First-principles data

Within PET-MAD-S 1.6+D3(BJ) (machine-learned potential), orthorhombic ZnGaF5 in Immm, no. 71 (-3% uniaxial strain along [100]) is found to have a V/N of 12 Å3/atom.
MoW7 in P4/mmm was studied in r²SCAN, where its ρ equals 18.01 g cm⁻³, its nearest-neighbor distance averaged over all atoms equals 2.745 Å, its a equals 4.485 Å, its unit cell dimension c equals 6.341 Å and its ⟨d⟩ from the Mo site to its 8 NNs equals 2.745 Å.
Within HISS, triclinic C34H44 in P-1, no. 2 (at 4.5 GPa) is found to have a calculated minimum direct band gap of 1.969 eV.
Ba2ScBiPb2O9 in Cmmm was studied in optB88-vdW, where its directionally averaged hole effective mass (harmonic mean) equals 1.611 m0.
tetragonal Ta8Ru in I4/mmm, no. 139 was studied in PET-OMAD-S (machine-learned potential), where its lowest optical phonon frequency at Γ (imaginary shown as negative) equals 77.30 cm-1.
Within PBEsol, MnGe in P213 (-1.5% uniaxial strain along [001]) is found to have a D(E) averaged from about 0.2 eV below to about 0.2 eV above EF of 0.721 states/eV per atom, a spin polarization ratio near the Fermi energy of 10.36 %, a maximum spin magnetic moment on a single atom of 1.936 μB, an E(ε) − E(0) of 2.418 meV/atom and a uniaxial stress (+ tensile, − compressive) of -3.783 GPa. In experiments on unstrained MnGe (B20 cubic, P213), the ordered moment is 1.83 μB (for Mn, 10 K, neutron powder diffraction).
trigonal HfSnS2Se2 in P-3m1, no. 164 was studied in HSE06+D3, where its V/N equals 25 Å3/atom.
monoclinic SrPb5Te6 in C2/m, no. 12 was studied in PET-MAD-S 1.6 (machine-learned potential), where its bulk modulus equals 39 GPa.
tetragonal Gd4BiSbN4 in P4/mmm, no. 123 was studied in r²SCAN, where its V/N equals 22 Å3/atom.
C4Cl6 in C2/m was studied in r²SCAN (remark: doubtful: it includes the strain energy of another functional's geometry), where its formation energy equals 0.1 eV per atom.
Within SevenNet-l3i5 (machine-learned potential), orthorhombic silver indium ditelluride (AgInTe2) in Amm2, no. 38 is found to have a formation energy of -0.3 eV per atom. Experiment gives AgInTe2 (I-42d) a formation enthalpy of -115.1 kJ/mol (powder, 298 K, solid-state EMF at 420-489 K).
Within PBEsol, rhombohedral ScTiP2 in R-3m, no. 166 (on the lattice of ScHfP2) is found to have a bulk modulus of 91 GPa.
Within r²SCAN, orthorhombic Fe3Ir3Co8 in Cmmm, no. 65 (+3% uniaxial strain along [010]) is found to have a magnetic moment of 1.9 μ_B/atom.
Within r²SCAN, Na2GaI3 in C2/m (C2/m order) (remark: doubtful) is found to have a directionally averaged hole effective mass (harmonic mean) of 1.504 m0.
rhombohedral ordered GeS0.25Te0.75 in R3m, no. 160 was studied in PBEsol, where its formation energy equals -0.1 eV per atom.
tetragonal Nb4CrCuB4 in P4/m, no. 83 was studied in PBEsol, where its V/N equals 11 Å3/atom.
Within r²SCAN, orthorhombic Co2PtCu4 in Imm2, no. 44 (on the lattice of Co2PtNi4) is found to have a magnetic moment of 0.6 μ_B/atom.
Within MACE-MPA-0 (machine-learned potential), hexagonal Zr3PtNiCuAl3 in P-6, no. 174 is found to have a V/N of 17 Å3/atom.
Within r²SCAN, tetragonal NbMoF6 in P4/mmm, no. 123 is found to have a magnetic moment of 0.1 μ_B/atom.
Within vdW-DF, Ag5Si in Amm2 is found to have a D(E) averaged from about 0.2 eV below to about 0.2 eV above EF of 0.310 states/eV per atom.
Within PBEsol, AlGeTaO6 in P42nm is found to have a V/N of 10 Å3/atom.
Within HSE06@PBE, KAuCl4 in P21/c (+2.4% uniaxial strain along [010]) is found to have a calculated minimum direct band gap of 2.793 eV.
monoclinic cesium tetrafluoroarsenite (CsAsF4) in C2, no. 5 was studied in SCAN+rVV10, where its calculated minimum direct band gap equals 5.170 eV.
trigonal YGeTaO6 in P312, no. 149 was studied in r²SCAN, where its CBM effective mass equals 0.68 m0.
monoclinic LiMn3O6 in C2/m, no. 12 was studied in LDA+U, where its magnetic moment equals 1.0 μ_B/atom.
Within PET-OMat-S (machine-learned potential), hexagonal Cu6InSn in P-6m2, no. 187 (-0.75% biaxial strain in the (0001) plane) is found to have a V/N of 14 Å3/atom.
Within HSE06, trigonal Cu2FeAlO4 in P-3m1, no. 164 (+3% biaxial strain in the (10-10) plane) is found to have a magnetic moment of 0.1 μ_B/atom.
tetragonal Pb3Zn2S5 in I4/mmm, no. 139 was studied in r²SCAN, where its formation energy equals -0.6 eV per atom.
SbGaO2Se in P4mm (+0.75% biaxial strain in the (001) plane) was studied in PBEsol+D3(BJ), where its V/N equals 16 Å3/atom.
tetragonal Nb4Pb3 in I4/mmm, no. 139 was studied in r²SCAN, where its ρ equals 11.09 g cm⁻³, its nearest-neighbor distance averaged over all atoms equals 2.952 Å, its a equals 3.601 Å, its unit cell dimension c equals 22.93 Å and its average first-shell bond length around the Pb site equals 3.258 Å.
Within HSE06, LuIrAl in P-62m (-3.6% biaxial strain in the (0001) plane) is found to have a calculated band-gap energy of 0.0 eV.
Within MACE-MPA-0 (machine-learned potential), HfZrTa4Mo2C6 in Pm (-0.75% biaxial strain in the (010) plane) is found to have a V/N of 12 Å3/atom.